## Nb2Si4C3Ge3 in P3m1
PET-OMAD-S (machine-learned potential) results
cell volume per atom: 16.4 A^3/atom

## gallium arsenide in P6_3/mmc
PBE+D3(BJ) results
cell volume per atom: 19.0 A^3/atom
lab value: GaAs (F-43m): volume 22.59 Å³/atom (diffraction)

## HfZr2O6 in C2
PBEsol results
cell volume per atom: 24.8 A^3/atom

## GeHfCSn in P3m1
PET-OMat-S (machine-learned potential) results
cell volume per atom: 21.0 A^3/atom

## vanadium dioxide in P2_1/c
PET-OMat-S (machine-learned potential) results
cell volume per atom: 9.7 A^3/atom
lab value: volume 9.79 Å³/atom (diffraction)

## GaP in P63/mmc
LDA results
cell volume per atom: 16.3 A^3/atom
lab value: GaP (F-43m): volume 20.24 Å³/atom (diffraction)

## SnPbGe2 in P-4m2, -1% (110) biaxial strain
optB86b-vdW results
cell volume per atom: 31.0 A^3/atom

## In2Ga3P5 in R3m, at p = 6 GPa
PBEsol results
cell volume per atom: 20.7 A^3/atom